Within DFT-r2SCAN, a Bi atom occupying a Se lattice site (next to 4 Cd) in trigonal ordered Cd0.75Zn0.25S0.5Se0.5 (P3m1) (substituted fraction x = 1/8) is found to have a lattice parameter a of 4.143 Å, a lattice constant c of 13.98 Å, a mean distance between the dopant and its 4 nearest neighbours of 2.804 Å and a per-atom volume change ΔV/V_0 of 1.412 %.

Within DFT-r2SCAN, a Sn atom occupying a Ti lattice site (next to 5 C and 1 N) in monoclinic NbTiCN (C2/m) (substituted fraction x = 1/12) is found to have a lattice parameter a of 9.807 Å, a length of lattice vector b of 4.388 Å, a lattice constant c of 8.782 Å, a mean distance between the dopant and its 6 nearest neighbours of 2.239 Å and a per-atom volume change ΔV/V_0 of 1.156 %.

Within DFT-r2SCAN, a P atom occupying a Si lattice site (site 4 of 4) in rhombohedral WSi4C5 (R3m) (substituted fraction x = 1/16) is found to have a lattice parameter a of 3.073 Å, a lattice constant c of 39.61 Å, a mean distance between the dopant and its 4 nearest neighbours of 1.828 Å and a per-atom volume change ΔV/V_0 of -0.688 %.

Within DFT-r2SCAN, tetragonal Ag2PdY3 (P4/mmm) is found to have a lattice parameter a of 3.572 Å and a lattice constant c of 10.82 Å.

Within DFT-r2SCAN, cubic Pd7Ca (Fm-3m) is found to have a lattice parameter a of 7.963 Å.

A Ga atom occupying a Sn lattice site in monoclinic Sn2In2AgAu7 (C2/m) (substituted fraction x = 1/4) was studied in DFT-PBEsol, where its lattice parameter a equals 5.520 Å, its length of lattice vector b equals 5.520 Å, its lattice constant c equals 17.25 Å, its mean distance between the dopant and its 5 nearest neighbours equals 2.782 Å and its per-atom volume change ΔV/V_0 equals -1.073 %.

Cu substituting for Pd (11-fold site) in Pd2P (P31m) (1 in 18) was studied in DFT-PBEsol, where its lattice parameter a equals 6.421 Å, its lattice constant c equals 3.541 Å, its mean distance between the dopant and its 11 nearest neighbours equals 2.698 Å and its per-atom volume change ΔV/V_0 equals -0.228 %.

Within DFT-r2SCAN, a Ga atom occupying an As lattice site in hexagonal ordered Sc5Sb1.5As1.5 (P-62m) (substituted fraction x = 1/6) is found to have a lattice parameter a of 8.192 Å, a lattice constant c of 5.856 Å, a mean distance between the dopant and its 11 nearest neighbours of 3.030 Å and a per-atom volume change ΔV/V_0 of 0.599 %.

tetragonal Mo6Ta (I4/mmm) was studied in DFT-r2SCAN, where its lattice parameter a equals 3.167 Å, its lattice constant c equals 22.25 Å, its ρ_calc equals 11.26 g/cm³, its average nearest-neighbor distance ⟨d_NN⟩ equals 2.723 Å and its closest atom–atom distance equals 2.712 Å.

Within DFT-r2SCAN, Sc substituting for Y in YAgCu (I4mm) (1 in 9) is found to have a lattice parameter a of 3.569 Å, a lattice constant c of 9.016 Å, a mean distance between the dopant and its 10 nearest neighbours of 2.895 Å and a per-atom volume change ΔV/V_0 of -1.335 %.

A vanadium atom occupying a Zr lattice site in cubic AlZrSr2O6 (Fm-3m) (substituted fraction x = 1/4) was studied in DFT-r2SCAN, where its lattice parameter a equals 7.857 Å, its mean distance between the dopant and its 6 nearest neighbours equals 1.892 Å and its per-atom volume change ΔV/V_0 equals -2.783 %.

Within r2SCAN+rVV10, hexagonal WSe2 (P-6m2) is found to have a lattice parameter a of 3.302 Å and a lattice constant c of 26.50 Å.

tetragonal MnY2Se4 (I41/amd) was studied in DFT-r2SCAN, where its lattice parameter a equals 8.190 Å and its lattice constant c equals 11.58 Å.

rhombohedral ordered Cd0.6Zn0.4Se0.2Te0.8 (R3m) was studied in DFT-HSE06, where its lattice parameter a equals 4.460 Å, its lattice constant c equals 54.83 Å, its ρ_calc equals 5.577 g/cm³, its average nearest-neighbor distance ⟨d_NN⟩ equals 2.684 Å and its closest atom–atom distance equals 2.652 Å.

Within DFT-PBEsol, a (10-10)-oriented film of MoVSi (with a thickness of about 12 Å, orientation given in the ordered crystal's own axes) is found to have a lattice parameter a of 3.191 Å, a length of lattice vector b of 6.627 Å, an average nearest-neighbor distance ⟨d_NN⟩ of 2.451 Å and a thickness t measured between outermost atomic centres of 9.788 Å.

A Mg atom occupying an In lattice site in rock salt InN (Fm-3m) (dopant: Mg, 25%) was studied in DFT-r2SCAN, where its lattice parameter a equals 4.590 Å, its mean distance between the dopant and its 6 nearest neighbours equals 2.295 Å and its per-atom volume change ΔV/V_0 equals -4.607 %.

A (010)-oriented film of Pt3FeV2 (film thickness ca. 11 Å, Miller indices {110} referred to the underlying tetragonal lattice) was studied in DFT-PBEsol (remark: not the ground state; doubtful), where its lattice parameter a equals 3.772 Å, its length of lattice vector b equals 3.807 Å, its average nearest-neighbor distance ⟨d_NN⟩ equals 2.600 Å and its thickness t measured between outermost atomic centres equals 9.369 Å.

Within DFT-PBEsol, a Ru atom occupying a Fe lattice site in tetragonal Al8Fe4Sc (I4/mmm) (substituted fraction x = 1/8) is found to have a lattice parameter a of 8.545 Å, a lattice constant c of 4.991 Å, a mean distance between the dopant and its 10 nearest neighbours of 2.561 Å and a per-atom volume change ΔV/V_0 of 1.448 %.

rhombohedral TiCr2MnSe6 (R3) was studied in DFT-r2SCAN, where its lattice parameter a equals 6.399 Å and its lattice constant c equals 17.49 Å.

Within DFT-r2SCAN, a Mn atom occupying a Nb lattice site in trigonal NbS (P3m1) (substituted fraction x = 1/18) is found to have a lattice parameter a of 3.301 Å, a lattice constant c of 3.315 Å, a mean distance between the dopant and its 6 nearest neighbours of 2.523 Å and a per-atom volume change ΔV/V_0 of 0.121 %.

A Ge atom occupying a Sb lattice site (site 4 of 5) in trigonal Ga6PSb5 (P3m1) (substituted fraction x = 1/15) was studied in DFT-r2SCAN, where its lattice parameter a equals 4.216 Å, its lattice constant c equals 21.02 Å, its mean distance between the dopant and its 4 nearest neighbours equals 2.451 Å and its per-atom volume change ΔV/V_0 equals -1.428 %.

Within DFT-r2SCAN, cubic CeS2 (Fm-3m) is found to have a lattice parameter a of 6.554 Å, a ρ_calc of 4.819 g/cm³, an average nearest-neighbor distance ⟨d_NN⟩ of 2.838 Å and an average distance d_avg from S to the 4 nearest atoms of 2.838 Å. Experimentally, CeS2 (cubic) has a density of 5.07 g/cm³.

tetragonal Pd4HfMg3 (I4/mmm) was studied in DFT-r2SCAN, where its lattice parameter a equals 4.546 Å and its lattice constant c equals 12.68 Å.

A Se atom occupying a Sb lattice site in orthorhombic CdSr2AsSb (Cmc21) (substituted fraction x = 1/6) was studied in DFT-r2SCAN, where its lattice parameter a equals 4.608 Å, its length of lattice vector b equals 17.11 Å, its lattice constant c equals 7.971 Å, its mean distance between the dopant and its 8 nearest neighbours equals 3.288 Å and its per-atom volume change ΔV/V_0 equals -0.404 %.

Within DFT-PBEsol, trigonal NiCo (P-3m1) is found to have a lattice parameter a of 2.456 Å, a lattice constant c of 7.960 Å, a ρ_calc of 9.396 g/cm³, an average nearest-neighbor distance ⟨d_NN⟩ of 2.426 Å and a closest atom–atom distance of 2.406 Å.

Sn substituting for Nb in Na2TlNbO4 (I-42m) (1 in 4) was studied in DFT-r2SCAN, where its lattice parameter a equals 5.812 Å, its lattice constant c equals 7.732 Å, its mean distance between the dopant and its 4 nearest neighbours equals 1.977 Å and its per-atom volume change ΔV/V_0 equals -0.615 %.

Within DFT-PBEsol, monoclinic ordered PbS0.25Se0.25Te0.5 (Cm) is found to have a lattice parameter a of 14.62 Å, a length of lattice vector b of 4.398 Å, a lattice constant c of 7.583 Å, a ρ_calc of 8.258 g/cm³, an average nearest-neighbor distance ⟨d_NN⟩ of 3.050 Å and a ∠(a, c) of the conventional cell of 99.77 degrees.

Within DFT-r2SCAN, a Rh atom occupying a Ni lattice site in spinel Ni2GeO4 (substituted fraction x = 1/8) is found to have a lattice parameter a of 8.273 Å, a mean distance between the dopant and its 6 nearest neighbours of 2.148 Å and a per-atom volume change ΔV/V_0 of 1.838 %.

Within DFT-HSE06, a Ni atom occupying a Li lattice site (site 1 of 3) in β-TaLi3O4 (substituted fraction x = 1/12) is found to have a lattice parameter a of 8.366 Å, a length of lattice vector b of 8.836 Å, a lattice constant c of 9.184 Å, a mean distance between the dopant and its 4 nearest neighbours of 2.113 Å and a per-atom volume change ΔV/V_0 of 1.230 %.

Within DFT-r2SCAN, spinel Co2NiS4 is found to have a lattice parameter a of 9.294 Å. Experiment gives it a = 9.387 Å (X-ray powder diffraction).

cubic ZrTi3O (Pm-3m) was studied in DFT-r2SCAN, where its lattice parameter a equals 4.245 Å, its ρ_calc equals 5.444 g/cm³, its average nearest-neighbor distance ⟨d_NN⟩ equals 2.298 Å and its average distance d_avg from Ti to the 2 nearest atoms equals 2.123 Å.

Within DFT-r2SCAN, a Pb atom occupying an In lattice site in monoclinic Zr2MnIn2S6 (C2/m) (substituted fraction x = 1/6) (remark: not the ground state) is found to have a lattice parameter a of 6.395 Å, a length of lattice vector b of 11.13 Å, a lattice constant c of 7.631 Å, a mean distance between the dopant and its 6 nearest neighbours of 3.017 Å and a per-atom volume change ΔV/V_0 of -1.650 %.